DFT results

## CsKHgF6 (space group P3m1)
DFT (LDA) results
remark: doubtful: it includes the strain energy of another functional's geometry
formation enthalpy: -1.96 eV per atom

## SrNiAuZn2 (space group Cmcm)
PBEsol+DMFT results
maximum long-time d-shell magnetic moment in the paramagnetic phase: 0.048 μ_B
largest unscreened (instantaneous) d-shell local moment: 0.871 μ_B
quasiparticle mass enhancement factor m*/m_b: 1.118

## Cu2ZnPbSe4 (space group I-4), at 6 GPa
DFT (r2SCAN) results
relative volume change: -7.966 %

## Sc3Ir2Ga (space group P4/mmm)
hybrid DFT (HSE06) results
G_H: 72.18 GPa
Young's modulus (Voigt–Reuss–Hill average): 183.9 GPa
C11: 206.6 GPa
C12: 116.6 GPa
C13: 98.22 GPa
C33: 185.6 GPa

## MgZr4Ag (space group P4/mmm), lattice parameters set to MgZr4Cu values
DFT (LDA) results
N(E) within ~0.2 eV of E_F: 0.953 states/eV per atom

## HfW3S6Te2 (space group P3m1)
vdW-DF3-opt2 results
formation enthalpy: -0.81 eV per atom

## PbMg4SeTe4 (space group I4/mmm)
DFT (r2SCAN) results
hole conductivity effective mass (directional harmonic mean): 0.321 mₑ

## wurtzite boron arsenide (space group P6_3mc), at a pressure of 8 GPa
DFT (r2SCAN) results
a: 3.310 angstrom
c lattice constant: 5.487 angstrom
ρ: 5.468 g/cc
average nearest-neighbor distance ⟨d_NN⟩: 2.033 angstrom
minimum first-shell distance around B: 2.033 angstrom
maximum distance from B to its first-shell neighbors: 2.051 angstrom
experiment: BAs (zincblende, F-43m) at ambient pressure: density = 5.22 g/cm³ (300 K)

## Mg3HfTi2Ir3Al3 (space group Imm2)
PBEsol+DMFT results
maximum long-time d-shell magnetic moment in the paramagnetic phase: 0.000 μ_B
largest unscreened (instantaneous) d-shell local moment: 1.635 μ_B

## Ti2VMoC4 (space group R3m)
DFT (r2SCAN) results
formation enthalpy: -0.67 eV per atom

## HgN2 (space group C2/m)
hybrid DFT (HSE06) results
computed smallest direct gap: 1.382 eV

## Sr3CoO6 (space group C2/m), lattice parameters set to Ba3CoO6 values
PBEsol+SOC results
net spin moment: 0.30 μB per atom

## YNiSb (space group F-43m), -1.2% biaxial strain in the (001) plane
DFT (LDA) results
cell volume per atom: 19.6 Å^3/atom
experiment: unstrained YNiSb (F-43m): volume = 20.96 Å³/atom (diffraction)

## Mg3Sc2Rh (space group P4/mmm)
DFT-PBEsol results
cell volume per atom: 20.5 Å^3/atom

## Ca2SiGeO6 (space group Fm-3m)
DFT (r2SCAN) results
remark: doubtful
hole conductivity effective mass (directional harmonic mean): 0.912 mₑ

## MgHg3S4 (space group I-42m)
MACE-MPA-0 (machine-learned potential) results
bulk modulus K: 50 GPa